PdCuCoSn in P3m1 was studied in PET-OMat-S (machine-learned potential), where its bulk modulus B equals 99 GPa.

CoNi3Ge2Si2 in Pm was studied in PBEsol (remark: without LO-TO splitting), where its highest Γ-point phonon frequency equals 409 1/cm.

W4S5Se3 in Cm (Cm order with 45% unlike pairs) was studied in r²SCAN (remark: doubtful: it includes the strain energy of another functional's geometry), where its energy difference ΔE with respect to the Cm arrangement having 35% dissimilar-atom pairs equals -6.214 meV per atom.

ZrTi3O8 in Cm was studied in GFN1-xTB (tight binding), where its average volume per atom equals 11.3 Å³/atom.

Within PBE, B8 iron(II) oxide in P63/mmc (uniaxial strain ∥ [11-20]: +3%) is found to have a lattice parameter a of 2.849 Å, a lattice parameter c of 5.426 Å, a theoretical density of 6.136 g cm⁻³, a ⟨dNN⟩ of 2.138 Å, a shortest Fe–X distance (X in the first shell) of 2.138 Å and a d_max from Fe to its first coordination shell of 2.149 Å. As measured, unstrained FeO (cubic, Fm-3m) has a density of 5700 kg/m³ (298 K).

MoSi2-type AlAu2 in I4/mmm was studied in PBEsol, where its theoretical density equals 14.47 g cm⁻³, its ⟨dNN⟩ equals 2.720 Å, its lattice parameter a equals 3.321 Å, its lattice parameter c equals 8.758 Å and its mean bond length between the Al site and its 10 nearest neighbours equals 2.777 Å.

PdGe (palladium monogermanide) in P213 was studied in PBEsol, where its average volume per atom equals 15.5 Å³/atom. Experimentally, PdGe (Pnma) has a volume of 15.75 Å³/atom (diffraction).

MoMnHgAl9 in P-6m2 was studied in PBE, where its theoretical density equals 4.840 g cm⁻³, its ⟨dNN⟩ equals 2.613 Å, its lattice parameter a equals 8.661 Å, its lattice parameter c equals 3.139 Å and its mean bond length between the Hg site and its 14 nearest neighbours equals 3.250 Å.

Within PBEsol, BeHgZn2Te4 in C2 (+2.4% (001) biaxial strain) is found to have an average electron effective mass of 0.08 m_e.

Within LAK, TaWO4 in Cmmm (under 5 GPa pressure) is found to have a computed band gap of 0.00 eV.

CaPb5SnGeO2 in Amm2 was studied in MACE-MPA-0 (machine-learned potential), where its formation enthalpy equals -0.58 eV/atom.

A sheet of GaSe (-2% biaxial strain in its plane) was studied in PBEsol, where its strain energy Es equals 8.306 meV per atom and its average in-plane stress (tensile positive) equals -2.158 N/m.

Mn2OSe in R-3m (keeping the Fe2OSe lattice) was studied in PBEsol, where its near-Fermi-level density of states (DOS, window half-width ≈ 0.2 eV) equals 0.484 states/eV per atom, its average Fermi velocity equals 3.355 10⁵ m/s, its spin polarization near the Fermi level equals -24.33 % and its largest local spin magnetic moment μ_spin equals 3.552 Bohr magnetons.

Within PBEsol, MgHfO3 in I4/mcm (remark: doubtful) is found to have a hole conductivity effective mass (directional harmonic mean) of 0.738 m_e.

NbTe4 (niobium tetratelluride) in P4/mcc was studied in TPSS (remark: doubtful: it includes the strain energy of another functional's geometry), where its formation enthalpy equals -0.35 eV/atom.

TaSi3C4 in P3m1 was studied in GFN1-xTB (tight binding), where its near-Fermi-level density of states (DOS, window half-width ≈ 0.2 eV) equals 0.389 states/eV per atom.

Within LDA, TaNb3CP3 in R3m is found to have a near-Fermi-level density of states (DOS, window half-width ≈ 0.2 eV) of 0.552 states/eV per atom.

WMoSSe3 in P3m1 (-0.75% (0001) biaxial strain) was studied in PET-MAD-S 1.6+D3(BJ) (machine-learned potential), where its average volume per atom equals 19.7 Å³/atom.

Within PBEsol, Sr6N2PSb in P4/mmm is found to have a bulk modulus B of 52 GPa.

NaLiLa2Se4 in P4/mmm was studied in PBE, where its C33 equals 150.1 GPa, its C44 equals 16.55 GPa and its hole conductivity effective mass (directional harmonic mean) equals 0.855 m_e.

Within PBE, GeSiN2O in P21 is found to have a lattice parameter a of 5.410 Å, a cell length b of 5.027 Å, a lattice parameter c of 5.429 Å, a theoretical density of 3.644 g cm⁻³, a ⟨dNN⟩ of 1.707 Å and a cell angle beta (conventional cell) of 116.7 deg.

EuMg2Sb2 in P-3m1 (under 6 GPa pressure) was studied in LDA+U, where its net magnetization equals 1.40 μ_B/atom. When EuMg2Sb2 (trigonal CaAl2Si2-type, P-3m1) at ambient pressure is measured, the saturation moment per atom is 1.4 μB (single crystal, in a saturating field, 1.8 K, isothermal magnetization up to 5.5 T).

Dy4MnAl12 in Im-3m was studied in PBE, where its lattice parameter a equals 8.626 Å.

ordered Ge0.2Si0.8 in C2/m (uniaxial strain ∥ [010]: +3%) was studied in HSE06@PBE, where its computed band gap equals 0.83 eV. As measured, Ge0.2Si0.8 (alloy, amorphous) has an optical gap of 1.62 eV (film, hydrogenated (a-Si1-xGex:H), glow discharge).